DFT results

crystal	space group	case	theory	remark	result	lab value
hexagonal PdSe	P63/mmc, hexagonal	-	LDA	-	bulk modulus B_0 138 GPa	-
rhombohedral Ag2AlHgSc4	R-3m, rhombohedral	-	r²SCAN	-	electronic density of states near the Fermi level (within about 0.2 eV) 0.706 states/eV per atom; G_H 33.93 GPa; VRH-averaged elastic modulus E 90.09 GPa; single-crystal elastic constant C11 149.9 GPa; single-crystal elastic constant C12 63.19 GPa; single-crystal elastic constant C13 48.83 GPa	-
HCl	Pnma	at 1.5 GPa	SCAN	-	directionally averaged hole effective mass (harmonic mean) 1.441 m_0	-
rhombohedral Hg3Te7Zn4	R3m, rhombohedral	(0001) plane strained biaxially by -1.5%	r²SCAN	-	unit-cell edge length a 4.390 Å; c-axis length 77.59 Å; density 6.755 g/cm3; mean nearest-neighbor separation 2.688 Å; minimum first-shell coordination distance d_min of Te 2.632 Å; distance from Te to its farthest first-shell neighbor 2.808 Å	-
Co2PdNi3	P2/m	-	MACE-MPA-0 (machine-learned potential)	-	lowest zone-center optical phonon frequency (negative if imaginary) 103.0 cm^-1	-
orthorhombic K2PdTe2	Cmc21, orthorhombic	-	PBEsol+SOC	-	calculated minimum direct band gap 1.044 eV	-
cubic O3SrV	Pm-3m, cubic	[110], [001] shear strain component = +6.75%	r2SCAN+SOC	-	net spin moment 0.20 μB per atom	-
TaCr5	Cmmm	-	HISS	-	calculated electronic band gap 0.00 eV	-
C6H6Se4	P21	at 0.5 GPa	r2SCAN+D3(BJ)	-	effective mass of electrons 2.17 m_0	-
trigonal Al2LaO6Sc	P-3m1, trigonal	[11-20] axis strained uniaxially by +1.5%	r²SCAN	-	mean ε_trans -0.518 %	-
orthorhombic GeS	Imma, orthorhombic	at p = 6 GPa	vdW-DF-cx	-	average volume per atom 22.5 A^3/atom	GeS (Pnma) at ambient pressure: volume = 20.48 Å³/atom (diffraction)
wurtzite-stannite Cu2Se4SnZn	-	-	GGA-PBEsol	-	reflectivity at 589 nm 32.30 %; optical constant n at 589 nm 3.333; absorption index k at 589 nm 0.958; optical constant n at 193 nm 1.782; absorption index k at 193 nm 2.209	-
tetragonal CuFSSr	P4/nmm, tetragonal	[001] axis strained uniaxially by -3.6%	r²SCAN	-	strong-absorption onset (α = 10 μm⁻¹) 3.156 eV; reflectivity at 589 nm 18.50 %; optical constant n at 589 nm 2.510; absorption index k at 589 nm 0.009; optical constant n at 193 nm 2.006; absorption index k at 193 nm 0.881	-
rhombohedral AsSbScY	R3m, rhombohedral	-	r2SCAN+D3(BJ)	-	enthalpy of formation -1.49 eV/atom	-
orthorhombic BaO6PbTi2	Amm2, orthorhombic	at p = 5 GPa	r²SCAN	-	average volume per atom 12.3 A^3/atom	-
AmBrO	-	atomically thin sheet	r²SCAN	without LO-TO splitting	highest optical phonon frequency at Γ 452 cm^-1	-
Ge5S2Se8	C2/m	-	r2SCAN+rVV10	-	enthalpy of formation -0.20 eV/atom	-
VAu2	P6/mmm	-	MACE-MPA-0 (machine-learned potential)	not the ground state; without LO-TO splitting	highest optical phonon frequency at Γ 170 cm^-1	-
tetragonal MnPd3Zn4	P4/mmm, tetragonal	(001) plane strained biaxially by -2%	GGA-PBEsol	-	net spin moment 0.34 μB per atom	-
RuCoCu2Al6	P3m1	-	SevenNet-0 (machine-learned potential)	-	enthalpy of formation -0.46 eV/atom	-
tetragonal Ag8Ta	I4/mmm, tetragonal	-	rMS-RPBEl	-	electronic density of states near the Fermi level (within about 0.2 eV) 0.394 states/eV per atom	-
hexagonal AuGaZr	P63/mmc, hexagonal	-	HSE	-	lowest zone-center optical phonon frequency (negative if imaginary) -74.75 cm^-1	-
monoclinic GeRh2SiSr	Cm, monoclinic	-	r²SCAN	-	average volume per atom 18.6 A^3/atom	-
triclinic AgAuS	P1, triclinic	P1 chemical order, 62% hetero-pairs	optB88-vdW	-	directionally averaged hole effective mass (harmonic mean) 0.381 m_0	-
wurtzite LiBr	P63mc	-	HSE06@PBE	-	calculated minimum direct band gap 6.064 eV	LiBr (rock salt, Fm-3m): band gap = 7.6 eV (mostly low-temperature values)
rhombohedral C3HfSiTi3	R3m, rhombohedral	[0001] axis strained uniaxially by -0.5%	r²SCAN	-	unit-cell edge length a 3.144 Å; c-axis length 34.32 Å; density 6.548 g/cm3; mean nearest-neighbor separation 2.215 Å; minimum first-shell coordination distance d_min of Ti 2.102 Å; distance from Ti to its farthest first-shell neighbor 2.244 Å	-
tetragonal CuN2Ni7	P4/mmm, tetragonal	fixed Mn7CuN2 cell	HSE	-	net spin moment 0.46 μB per atom	-
MoPd3Te2Se6	P1	-	PET-OMAD-S (machine-learned potential)	-	average volume per atom 20.7 A^3/atom	-
orthorhombic AgCuNiSn	Pmmm, orthorhombic	-	r²SCAN	-	enthalpy of formation 0.08 eV/atom	-
rhombohedral F6RaSn	R-3, rhombohedral	-	revTPSS	-	average volume per atom 15.6 A^3/atom	-
YGaO3	Pm-3m	-	HSE	-	calculated electronic band gap 4.29 eV	-
Ca2Sn2SeS3	I4/mmm	-	PET-MAD-S 1.6 (machine-learned potential)	-	enthalpy of formation -1.42 eV/atom	-